How well do first-principles methods describe T2-Mo5SiB2?

Young's modulus. Calculations give 364 GPa with PBE and 394 GPa with r2SCAN. Experiment gives 383 GPa (single crystal, isotropic average of single-crystal elastic constants) and 390.3 GPa (nanoindentation).

C44. Calculations give 176 GPa with r2SCAN. Experiment gives 174 GPa (single crystal).

Lattice constant a. Calculations give 6.027 Å with r2SCAN and 5.998 Å with PBEsol. Measurements give 6.01 Å (diffraction), 6.013 Å (D81) and 5.998 Å (tetragonal).

C66. Calculations give 148 GPa with r2SCAN. Measurements give 143 GPa (single crystal).

Poisson's ratio. Calculations give 0.27 with r2SCAN. Measurements give 0.27 (single crystal, isotropic average of single-crystal elastic constants).

Band gap. Calculations give 0.00 eV with r2SCAN+rVV10, 0.00 eV with SCAN, 0.00 eV with LDA, 0.00 eV with r2SCAN, 0.00 eV with vdW-DF2, 0.00 eV with revTPSS, 0.00 eV with LAK, 0.00 eV with TPSS, 0.00 eV with AM05, 0.00 eV with WC, 0.00 eV with PBEsol, 0.00 eV with PBE, 0.00 eV with r2SCAN+SOC and 0.00 eV with revPBE. Experiment gives 0 eV (Mo5SiB2 type (T2 phase), a metal, no gap).

Shear modulus. Calculations give 155 GPa with r2SCAN and 143 GPa with PBE. Measurements give 151 GPa (single crystal, isotropic average of single-crystal elastic constants).

Density. Calculations give 8.854 g/cm³ with PBEsol, 8.65 g/cm³ with PBE, 8.74 g/cm³ with r2SCAN and 8.79 g/cm³ with r2SCAN+rVV10. Experiment gives 8.8 g/cm³ (T2, tetragonal D8) and 8.81 g/cm³ (T2).

Lattice constant c. Calculations give 11.1 Å with r2SCAN and 11.02 Å with PBEsol. In the lab it is 11.022 Å (powder X-ray diffraction), 11.032 Å (diffraction), 11.027 Å (tetragonal) and 11.049 Å (diffraction).

C12. Calculations give 173 GPa with r2SCAN. In the lab it is 166 GPa (single crystal).